Calculated properties

Re1 V8 (space group #139) was studied in r²SCAN, where its average volume per atom equals 13.4 A^3/atom.

ZrPt5Ag2 (space group I4/mmm) was studied in HSE, where its average volume per atom equals 16.2 A^3/atom.

Ag4 Se2 Te1 (space group #1) (-1% [100] uniaxial strain) was studied in GGA-PBEsol, where its average volume per atom equals 22.2 A^3/atom.

Within r²SCAN, Al1 La1 Mg1 O4 (space group #39) is found to have an average volume per atom of 13.1 A^3/atom.

Within GGA-PBEsol, Ag4 In3 (space group #139) (at 5 gigapascals) is found to have an average volume per atom of 18.4 A^3/atom.

Lu1 Mg1 Ni2 P2 (space group #164) was studied in OFR2, where its average volume per atom equals 15.0 A^3/atom.

Within GGA-PBEsol, Ti2Al2C3 (space group C2/m) is found to have an average volume per atom of 11.2 A^3/atom.

Within GFN1-xTB (tight binding), C4 Ge5 Si7 (space group #6) (at 20 gigapascals) is found to have an average volume per atom of 14.6 A^3/atom.

Within HSE12, Ag5 Al1 Mn1 (space group #123) is found to have an average volume per atom of 18.5 A^3/atom.

Within GGA-PBEsol, yttrium disilicide (YSi₂) (space group #63) is found to have an average volume per atom of 19.4 A^3/atom. As measured, YSi2 (P6/mmm) has a volume of 17.71 Å³/atom (diffraction).

Ag2 Ge1 Sn3 Te6 (space group #12) was studied in GGA-PBEsol, where its average volume per atom equals 26.9 A^3/atom.

B20 CoSi (space group P213) (+1% uniaxial strain along [111]) was studied in HSE, where its average volume per atom equals 10.4 A^3/atom.

GdPdBi (space group F-43m) was studied in PET-OMat-S (machine-learned potential), where its average volume per atom equals 25.9 A^3/atom.

Within r²SCAN, Ag1 Pt6 Zr1 (space group #123) (under biaxial strain of +1.2% in the (001) plane) is found to have an average volume per atom of 16.1 A^3/atom.

Within GGA-PBEsol, La1 Mg1 Ni4 (space group #216) (under biaxial strain of +1.5% in the (001) plane) is found to have an average volume per atom of 14.6 A^3/atom.

InSn (space group P-6m2) was studied in MACE-MPA-0 (machine-learned potential), where its average volume per atom equals 27.5 A^3/atom.